With HSE06@PBE, we obtain for a sheet of In4Te2SeS (space group Pm) (1 layer) an electron affinity (EA) of 3.96 eV.
Calculations on neutral antisite Li on the In sublattice (Li_In) in chalcopyrite lithium indium telluride (32-atom host supercell, chemical potentials taken from the elemental phases) with vdW-DF-C09 (remark: doubtful: it includes the strain energy of another functional's geometry) yield an E_form of 1.19 eV.
Calculations on monoclinic BiSb3SeTe5 (space group Cm) with DFT-PBE (remark: doubtful) yield a hole conductivity effective mass (directional harmonic mean) of 0.379 m0.
With DFT-PBEsol, we obtain for the (100) surface of LaYV2O8 (space group I-4m2) (10.9 Å film) an electron affinity (EA) of 4.31 eV.
With optB88-vdW, we obtain for Pb2SnGeCl8 (space group P2/m) a conduction-band effective mass of 0.52 m0.
Calculations on the (100) surface plane of alpha-cristobalite-like carbon dioxide (t_film = 6.0 Å) with DFT (LDA) yield a valence band maximum below the vacuum level of 8.88 eV.
Calculations on a sheet of Hf3ZrS4Se4 (space group P3m1) (1 layer) with HSE06@PBE yield an electron affinity (EA) of 4.66 eV.
With PET-MAD-S 1.6 (machine-learned potential), we obtain for orthorhombic Al12P10SbAs (space group Amm2) a cell volume per atom of 21.4 Å3/atom.
Calculations on a Pb-on-In substitution (Pb_In) in orthorhombic indium monoselenide (space group Pnnm) (1 out of 16) with MACE-MPA-0 (machine-learned potential) (remark: doubtful: it relaxed to a cell whose proportions differ from the given one's by over 8%) yield a substitution energy of 0.49 eV.
Calculations on an isolated sheet of 3R-molybdenum(IV) sulfide (space group R3m) (layer count 2) with r²SCAN+D3(BJ) (remark: doubtful) yield a valence band maximum below the vacuum level of 5.65 eV. When MoS2 (2H monolayer, P63/mmc) is measured, the ionisation energy is 6.02 eV (monolayer, UPS).
Calculations on a vanadium-on-Ta substitution in trigonal Nb2TaZrN4 (space group P3m1) (1 out of 4) with PET-OMat-S (machine-learned potential) yield a substitution energy of 0.46 eV.
Calculations on rh-indium sesquioxide with PBEsol+D3(BJ) yield an incompressibility of 160 GPa. When it is measured, the bulk modulus is 215.1 GPa (hexagonal).
Calculations on rhombohedral InGaO3 (space group R32) with PBE0 yield a calculated width of the largest electronic gap close to EF of 4.046 eV and a calculated E_LUMO − E_HOMO of 4.046 eV. Experimentally, InGaO3 (β-Ga2O3 type, C2/m) has a band gap of 3.3 eV (approximate).
With DFT-PBE, we obtain for the (11-20) surface plane of hexagonal MoNbCN (space group P6_3mc) (t_film = 4.4 Å) a work function of 3.85 eV.
Calculations on the (11-20) surface plane of hexagonal tantalum monosulfide (space group P-6m2) (t_film = 9.8 Å) with DFT-PBE yield a surface formation energy of 1.09 J m-2.
With DFT-PBE, we obtain for rhombohedral ordered LiTa0.5Nb0.5O3 (space group R-3) a conduction-band effective mass of 0.63 m0.
With PBE+D3(BJ), we obtain for the (101) surface plane of tetragonal ordered Sr0.5Ca0.5F2 (space group P4/mmm) (t_film = 6.5 Å) (remark: doubtful: it includes the strain energy of another functional's geometry) a surface formation energy of 0.49 J m-2.
Calculations on CoNiSi2As2 (space group R3m) with PET-OMat-S (machine-learned potential) (remark: doubtful: it relaxed to a cell whose proportions differ from the given one's by over 8%) yield a formation energy from the elements of -0.17 eV per atom.
With DFT-PBE, we obtain for orthorhombic ordered In0.75Al0.25P (space group Pmm2) a formation energy from the elements of -0.32 eV per atom.
Calculations on tetragonal ordered Si0.75Ge0.25O2 (space group P-4m2) with MACE-MPA-0 (machine-learned potential) yield a formation energy from the elements of -2.64 eV per atom.
Calculations on Sn3Si (space group P-4m2) with BLYP yield a calculated band gap Eg of 0.00 eV.
With DFT-PBE, we obtain for the (11-20) surface of ScVC2 (space group R-3m) (6.1 Å film) a mean density of states in a window of roughly ±0.2 eV centred on EF of 0.251 states/eV per atom.
Calculations on a neutral Sc vacancy (site 1 of 2) in cubic Sc2O3 (space group Ia-3) (40-atom cell) with DFT-PBEsol yield a mean outward NN displacement Δr around the defect of 0.172 Å and a maximum host-atom displacement of 0.223 Å.
With DFT-PBEsol, we obtain for the (001) surface plane of orthorhombic GaPd2 (space group Pnma) (t_film = 7.8 Å) a mean nearest-neighbour distance of 2.514 Å, a film thickness (nucleus to nucleus) of 6.431 Å and a shortest interatomic contact of 2.442 Å.